Calculated properties

Within SevenNet-l3i5 (machine-learned potential), GaAlN2 in Cm is found to have a ΔH_f of -1.0 eV atom⁻¹.

Within vdW-DF-cx, Sc4BiTe2S in Pmmm, No. 47 (remark: doubtful: it includes the strain energy of another functional's geometry) is found to have a ΔH_f of -1.3 eV atom⁻¹.

Sn4SeSTe2 in Pm, No. 6 was studied in RPA@r2SCAN, where its ΔH_f equals -0.4 eV atom⁻¹.

Within PET-MAD-S 1.6 (machine-learned potential), ordered FrBr0.4I0.6 in C2/m, No. 12 is found to have a ΔH_f of -1.8 eV atom⁻¹.

Within hybrid DFT (HSE06), HfZr3V4C6N2 in Pm is found to have a ΔH_f of -0.9 eV atom⁻¹.

Within DFT (PBEsol), La2Cu2O5 in C2/m, No. 12 is found to have a ΔH_f of -2.2 eV atom⁻¹.

IrCoCu2Al6 in P3m1, No. 156 was studied in SevenNet-l3i5 (machine-learned potential), where its ΔH_f equals -0.5 eV atom⁻¹.

Within hybrid DFT (HSE06), Ca4Ag2InGa in R-3m, No. 166 (remark: doubtful: it includes the strain energy of another functional's geometry) is found to have a ΔH_f of -0.3 eV atom⁻¹.

Within DFT (PBEsol), ZrAgAl in I4mm, No. 107 is found to have a ΔH_f of -0.3 eV atom⁻¹.

Within DFT (PBEsol), ordered Mg0.2Cd0.8O in I-4, No. 82 is found to have a ΔH_f of -1.3 eV atom⁻¹.

BiBO3 in P21/c, No. 14 was studied in DFT-LDA (remark: doubtful: it includes the strain energy of another functional's geometry), where its ΔH_f equals -2.2 eV atom⁻¹.

MnFe2CoNi2 in P4mm was studied in DFT (PBEsol), where its ΔH_f equals 0.0 eV atom⁻¹.

Ir4Co5 in I4/mmm, No. 139 was studied in hybrid DFT (HSE06) (remark: doubtful: it includes the strain energy of another functional's geometry), where its ΔH_f equals 0.0 eV atom⁻¹.

Rb2K2Mg4Bi3Sb in I4mm was studied in r2SCAN+rVV10 (remark: doubtful: it includes the strain energy of another functional's geometry), where its ΔH_f equals -0.6 eV atom⁻¹.

BaMgLa2O5 in Immm was studied in MACE-MPA-0 (machine-learned potential), where its ΔH_f equals -3.2 eV atom⁻¹.

Pt2Ga2Al in P-3m1, No. 164 was studied in MS-PBEl (remark: doubtful: it includes the strain energy of another functional's geometry), where its ΔH_f equals -0.8 eV atom⁻¹.

Hf4C2SiGe in P-6m2, No. 187 was studied in r2SCAN+D3(BJ), where its ΔH_f equals -0.9 eV atom⁻¹.

Rb3K5Pd4S4Se4 in P1, No. 1 was studied in DFT-LDA (remark: doubtful: it includes the strain energy of another functional's geometry), where its ΔH_f equals -1.0 eV atom⁻¹.

Within r2SCAN-L, BaSrSeTe in R3m, No. 160 (remark: doubtful: it includes the strain energy of another functional's geometry) is found to have a ΔH_f of -2.1 eV atom⁻¹.

Within SevenNet-l3i5 (machine-learned potential), K2S2O5 in P21/m, No. 11 is found to have a ΔH_f of -1.6 eV atom⁻¹. When it is measured, the formation enthalpy is -1534 kJ/mol (298.15 K, National Bureau of Standards evaluation of thermochemical measurements).

Within MS-B86bl, a sheet of TaPtSe5 in Cmcm (1 layer) (remark: doubtful: it includes the strain energy of another functional's geometry) is found to have a ΔH_f of -0.5 eV atom⁻¹.

Within DFT (r2SCAN), Hf2NbSb in P4/mmm, No. 123 is found to have a ΔH_f of -0.4 eV atom⁻¹.

Within DFT (PBEsol), RbNa2Bi in Fm-3m, No. 225 is found to have a ΔH_f of -0.4 eV atom⁻¹.

Sc3NiCu2 in Cmmm was studied in mBEEF (remark: doubtful: it includes the strain energy of another functional's geometry), where its ΔH_f equals -0.4 eV atom⁻¹.

Within SCAN, corundum-type Mg4Nb2O9 (remark: doubtful: it includes the strain energy of another functional's geometry) is found to have a ΔH_f of -3.1 eV atom⁻¹. As measured, it has a formation enthalpy of -4424 kJ/mol, or -3.057 eV/atom (powder, DSC heat of reaction of MgO with Nb2O5).

Within DFT-LDA, Be2Ge2P3Sb in C2, No. 5 (remark: doubtful: it includes the strain energy of another functional's geometry) is found to have a ΔH_f of -0.2 eV atom⁻¹.

Within DFT-LDA, Ga2Al3AsSb4 in Cm, No. 8 (remark: doubtful: it includes the strain energy of another functional's geometry) is found to have a ΔH_f of -0.2 eV atom⁻¹.

Within DFT (PBEsol), Y3Zn2Ga in P4/mmm, No. 123 is found to have a ΔH_f of -0.5 eV atom⁻¹.

Within PET-OMat-S (machine-learned potential), CoCuInBi in Pmc21, No. 26 is found to have a ΔH_f of 0.2 eV atom⁻¹.

Ni8InAu3Zn4 in Immm was studied in DFT (PBEsol), where its ΔH_f equals -0.1 eV atom⁻¹.

Ti3Pd4 in I4/mmm, No. 139 was studied in hybrid DFT (HSE06) (remark: doubtful: it includes the strain energy of another functional's geometry), where its ΔH_f equals -0.7 eV atom⁻¹.

Within DFT-LDA, W4Mo2C3 in Cm, No. 8 (remark: doubtful: it includes the strain energy of another functional's geometry) is found to have a ΔH_f of -0.1 eV atom⁻¹.